Cs3KHg2F9 [P-3m1] | r2SCAN+rVV10 | volume: 19.5 Å³ per atom
Ag₅AuCd₄ [P1̄] | r²SCAN | volume: 18.4 Å³ per atom
Zr₃Al₂N [P4₁32], NM calculation | r²SCAN | volume: 16.8 Å³ per atom
Ag₂HgSiSe₃S [Cm] | HSE06 | volume: 25.1 Å³ per atom
Ag₂PbGeS₄ [Ama2] | r²SCAN | volume: 22.8 Å³ per atom
LiSm₂GaO [P4/mmm] | r2SCAN+rVV10 | volume: 18.9 Å³ per atom
ferropseudobrookite (FeTi₂O₅) | r2SCAN+U | volume: 11.6 Å³ per atom [measured: volume 11.62 Å³/atom (diffraction)]
LaAuAl [Pnma] | r²SCAN | volume: 23.1 Å³ per atom
CaAgAs2 [Pnma] | r²SCAN | volume: 21.9 Å³ per atom
cristobalite-type BPO₄ [I4̄] | r²SCAN | volume: 10.5 Å³ per atom [measured: volume 10.38 Å³/atom (diffraction)]
Hg₃ZrSe₂Br₆ [P2₁/c] | r2SCAN+rVV10 | volume: 29.7 Å³ per atom [measured: volume 29.88 Å³/atom (diffraction)]
La₄CoNi [Pmc2₁] | r²SCAN | volume: 26.9 Å³ per atom
MoAlSi [I4mm] | r2SCAN+rVV10 | volume: 14.2 Å³ per atom
Hf₃O [R3̄c] | r²SCAN | volume: 17.1 Å³ per atom
CaB₂C₂ [I4/mcm] | r2SCAN+rVV10 | volume: 10.5 Å³ per atom
Sr₇W₄O₁₉ [C2/m] | HSE06 | volume: 13.3 Å³ per atom
NiNb2Te2O10 [P-1] | r2SCAN+U | volume: 12.7 Å³ per atom
Hf₃O₃N₂ [Cmcm] | HSE06 | volume: 14.0 Å³ per atom
TcCuAl₂ [P4/mmm] | r²SCAN | volume: 13.3 Å³ per atom
Cu₂HgIn₂ [P4/mbm] | r²SCAN | volume: 18.6 Å³ per atom
Na₄Bi₂O₅ [P1̄] | r²SCAN | volume: 15.6 Å³ per atom
Ti₃SnO₈ [P2] | r2SCANh | volume: 10.5 Å³ per atom
GaTiOF₅ [P1] | r²SCAN | volume: 12.6 Å³ per atom
Ba2CuCr2F14 [C2/c] | r2SCAN+U | volume: 14.1 Å³ per atom
Y₄Te₇ [P4̄2m] | r²SCAN | volume: 30.4 Å³ per atom
ZnCr₂O₄ [Fd3̄m] | r²SCAN | volume: 10.3 Å³ per atom [measured: volume 10.32 Å³/atom (298 K, diffraction)]
InSCl [Pmmn] | r2SCAN+rVV10 | volume: 23.8 Å³ per atom
Li4Pd3 [I4/mmm] | LDA | volume: 12.4 Å³ per atom
perovskite BiInO₃ [Pna2₁] | HSE06 | volume: 14.2 Å³ per atom [measured: volume 13.99 Å³/atom (diffraction)]
Zr₂TaTe₆ [C2/m] | vdW-DF3-opt2 | volume: 28.4 Å³ per atom
In₂BiP [I4̄2d] | r2SCAN+rVV10 | volume: 31.0 Å³ per atom
Ca₂CuAlSe₄ [I4̄2m] | r²SCAN | volume: 27.8 Å³ per atom